First-principles data

G0W0 from r²SCAN (with r²SCAN's spin-orbit coupling added) gives BaSrHf2O6 (space group Imm2) a calculated smallest direct gap from G0W0 with spin-orbit coupling of 6.06 eV and a calculated G₀W₀+SOC gap difference E_g(direct) − E_g(fundamental) of 0.04 eV. r²SCAN+U predicts that ZnMn(CO3)2 (space group R-3) has a maximum on-site magnetic moment of 4.31 Bohr magnetons, a μ_0M of 0.00 T and an E(lowest non-FM order) − E(FM) of -1 meV per magnetic atom. DFT (r2SCAN) predicts that MnIr (space group Pnma) has a volume per atom of 13.7 Å³ per atom. When MnIr (P4/mmm) is measured, the volume is 13.53 Å³/atom (diffraction). r²SCAN+rVV10 predicts that ordered Mg₀.₈Cd₀.₂S (space group I4/m) has a volume per atom of 18.1 Å³ per atom. DFT (PBE) gives NpRu2 (space group Fd-3m) a ρ of 13.99 g/cm³, a decomposition energy (negative if stable) of 90 meV/atom, a cohesive energy (E_coh) of 6.22 eV atom⁻¹ and a density of states at the Fermi level of 2.32 per eV per atom. DFT (PBE) predicts that lithium hexafluoroarsenate (space group R3̄) has a net magnetic moment μ of 0.00 μB per atom. DFT (r2SCAN) predicts that rhodium monoboride (space group Fm3̄m) has a net magnetic moment μ of 0.00 μB per atom. the learned potential PET-MAD, at its own relaxed structure and not DFT's gives Ti₂Te₂Se (space group R3̄m) a volume after relaxation with a machine-learning potential only of 24.08 Å³ per atom, a MLFF formation energy at the MLFF-optimized geometry of -0.977 eV atom⁻¹ and an E_hull (ML potential only, no DFT relaxation) of 63 meV/atom. a test of r²SCAN+U's magnetic order (no splitting calculated) gives NiU₃O₁₀ (space group P1̄) a HSE06 mean altermagnetic band splitting of 0.000 eV. hybrid DFT (HSE06) gives cubic rubidium tin bromide a calculated E_g (direct) of 0.64 eV. DFT (r2SCAN) predicts that La₂MgTiAl₂ (space group C2/m) has a ρ of 4.59 g/cm³, a decomposition energy (negative if stable) of 93 meV/atom, a cohesive energy (E_coh) of 3.84 eV atom⁻¹ and a density of states at the Fermi level of 0.60 per eV per atom. HSEsol gives K₂PtS₂ (space group Immm) a calculated E_g (direct) of 3.07 eV and a ρ of 4.77 g/cm³. DFT (r2SCAN) gives TaCoCuAl₄ (space group P4/mmm) a net magnetic moment μ of 0.00 μB per atom. hybrid DFT (HSE06) gives LiMo₂S₄F (space group P3m1) a calculated energy gap of 1.19 eV. hybrid DFT (HSE06) predicts that ScZr₂Cl₇ (space group P312) has a calculated energy gap of 0.66 eV. the learned potential PET-MAD, at its own relaxed structure and not DFT's gives RbPtTl₃ (space group P6₃/mmc) a volume after relaxation with a machine-learning potential only of 30.51 Å³ per atom, a MLFF formation energy at the MLFF-optimized geometry of -0.183 eV atom⁻¹ and an E_hull (ML potential only, no DFT relaxation) of 39 meV/atom. DFT (r2SCAN) predicts that CsCuZrSe₃ (space group Cmcm) has a ρ of 5.36 g/cm³ and a cohesive energy (E_coh) of 4.32 eV atom⁻¹. DFT (r2SCAN) gives NaFe₂O₃F (space group Cm) a ρ of 4.20 g/cm³, a decomposition energy (negative if stable) of 155 meV/atom and a cohesive energy (E_coh) of 4.72 eV atom⁻¹. DFT (r2SCAN) predicts that RbNaS (space group P4/nmm) has a volume per atom of 28.0 Å³ per atom. When it is measured, the volume is 27.78 Å³/atom (diffraction). r²SCAN+rVV10 gives NaMo2O4 (space group P-1) a volume per atom of 12.0 Å³ per atom. r²SCAN+U gives Na₂CoF₄ (space group Pbam) a ρ of 3.57 g/cm³ and a decomposition energy (negative if stable) of -5 meV/atom. DFT (r2SCAN) gives SrCuCrS₃ (space group Cmcm) a volume per atom of 18.7 Å³ per atom. r²SCAN+D4 predicts that cadmium hydroxide (space group Pna2₁) has a ρ of 4.89 g/cm³ and a decomposition energy (negative if stable) of 25 meV/atom. Measurements on Cd(OH)2 (hexagonal, P-3m1) find a density of 4.79 g/cm³. DFT (PBEsol) gives Pr₂Fe₃Co₆Si₉ (space group I4/mmm) a ρ of 6.92 g/cm³ and a density of states at the Fermi level of 0.47 per eV per atom. r²SCAN+rVV10 gives RbMgPdF5 (space group Imma) a formation energy per atom of -2.79 eV atom⁻¹. hybrid DFT (HSE06) gives Bi2Sn2Ge5Te10 (space group R3m) a calculated energy gap of 0.51 eV. r²SCAN+rVV10 gives LiGdCl₄ (space group I4₁/a) a maximum on-site magnetic moment of 6.97 Bohr magnetons, a μ_0M of 0.60 T and an E(lowest non-FM order) − E(FM) of 0.0 meV per magnetic atom. DFT (r2SCAN) predicts that NaSb₃O₈ (space group R3̄) has a volume per atom of 11.1 Å³ per atom. r²SCAN+U predicts that NiOsO3(OH) (space group P21) has a largest altermagnetic band splitting of 0.33 eV, an avg. altermagnetic splitting ΔE_avg of 0.051 eV and an energy gain of the most stable altermagnetic configuration over the lowest non-altermagnetic one of 13.8 meV per magnetic atom. DFT (r2SCAN) gives YPtSn (space group P6₃mc) a ρ of 10.05 g/cm³, a decomposition energy (negative if stable) of 68 meV/atom, a cohesive energy (E_coh) of 5.47 eV atom⁻¹ and a density of states at the Fermi level of 0.62 per eV per atom. HSE06 with spin-orbit coupling gives BaAl₄Te₇ (space group Pmn2₁) an E_g,dir − E_g (HSE06+SOC) of 0.00 eV and a HSE06 energy gap without minus with spin-orbit interaction of 0.19 eV. DFT (r2SCAN) gives europium digermanide (space group P3̄m1) a maximum on-site magnetic moment of 6.85 Bohr magnetons, a μ_0M of 0.00 T, a modulus of the electron spin polarization P(E_F) of 0.0 % and an E(lowest non-FM order) − E(FM) of -3 meV per magnetic atom.